ScInO3(0001) slab in R-3, No. 148, 14.2 Å thick film by HSE06 => calculated minimum vertical band gap 4.663 eV
PdNiSi2, (010)-oriented slab, roughly 11 angstroms thick, using the ordered phase's crystallographic axes by r2SCAN => D(E) averaged from about 0.2 eV below to about 0.2 eV above EF 0.308 states/eV per atom
MnZn(110) slab in Pm-3m, No. 221, 10.4 Å thick film by LDA => magnetic moment per atom 1.49 μB per atom
tetragonal BaNi2As2(101) slab in I4/mmm, No. 139, 11.5 Å thick film by PBEsol => mean nearest-neighbour (NN) spacing 2.480 Å, distance between the top and bottom atomic planes of the slab 10.54 Å, closest atom–atom distance 2.254 Å
cuprostibite (dicopper antimonide) by PBE => atomic volume 16.7 Å³/atom; vs observed: volume 16.28 Å³/atom (diffraction)
CrSi2-type niobium digermanide(0001) slab, 4.5 Å thick film by PBE+rVV10L => D(E) averaged from about 0.2 eV below to about 0.2 eV above EF 0.756 states/eV per atom
Ti2Mo3(100) slab in C2/m, No. 12, 6.3 Å thick film by PBE => D(E) averaged from about 0.2 eV below to about 0.2 eV above EF 1.279 states/eV per atom
CdZn4S4Se in R3m, No. 160 by Stillinger-Weber (force field) (remark: without LO-TO splitting) => top zone-centre optical mode 459 cm-1
WHfS2Se2 in P3m1 by rev-vdW-DF2 => D(E) averaged from about 0.4 eV below to about 0.4 eV above EF 0.199 states/eV per atom
B2AsSb in P3m1, (11-20) surface, 7.1 Å film by PBEsol+D3(BJ) (remark: doubtful: it includes the strain energy of another functional's geometry) => surface energy σ 1.51 J m⁻²
TiSiGe in Fdd2 by r2SCAN => unit-cell edge length a 4.913 Å, b-axis lattice constant 8.636 Å, c lattice constant 8.433 Å, density ρ 5.517 g/cc, mean nearest-neighbour (NN) spacing 2.577 Å, mean Ge–neighbor distance (10 nearest neighbors) 2.727 Å
MgSnCTe(11-20) slab in R3m, No. 160, 3.9 Å thick film by PBE => electron affinity χ 3.72 eV
CaCo2As2 in I4/mmm, (101) surface, 7.4 Å film by LDA => D(E) averaged from about 0.2 eV below to about 0.2 eV above EF 0.620 states/eV per atom, largest on-site spin moment 0.000 μB
K4I3Cl in Pm-3m, No. 221 by PBEsol => average electronic part of the relative permittivity 2.793, isotropically averaged refractive index n(λ → ∞) 1.671, birefringence n∥ − n⊥ relative to the optic axis 0.000
BeSnAs2(11-20) slab in R3m, No. 160, 7.9 Å thick film by LDA => ionization potential 5.07 eV
rock-salt cesium chloride(001) slab, 6.9 Å thick film by r2SCAN+D3(BJ) => ionization potential 6.01 eV; vs observed: CsCl (Pm-3m): ionisation energy 7.71 eV (photoelectric threshold)
PdPt3Se8 in R-3, No. 148 by PBE => D(E) averaged from about 0.4 eV below to about 0.4 eV above EF 0.593 states/eV per atom
WMoS3Se in P3m1, Bi substituting for Se, 1 in 4 by LDA (remark: doubtful) => net spin magnetic moment per cell 0.000 μB, largest on-site spin moment 0.000 μB
Fe3CoPdNi(010) slab in Cm, No. 8, 5.4 Å thick film by PBEsol => magnetic moment per atom 1.90 μB per atom
SnSb2Te4 in R-3m, sheet, 2 layers by HSEsol => calculated minimum vertical band gap 0.520 eV
nickel (Ni), (110) slab, 3.7 Å thick film by PBE => E_vac − EF 4.14 eV; vs observed: work function 5.04 eV (fcc, single crystal, (110) face, photoemission)
RuIr2NiAl4 in Pmmm, No. 47 by PBE => atomic volume 13.3 Å³/atom
Bi4S4BrCl3 in Pm, No. 6 by PBE+D3(BJ) => me* 0.48 m_0
chalcopyrite CuInSe2 in I-42d, (110) surface, 6.1 Å film by PBEsol => ionization potential 5.17 eV; vs observed: CuInSe2 (I-42d): ionisation energy 5.65 eV (single crystal, (011) face, photoelectron spectroscopy)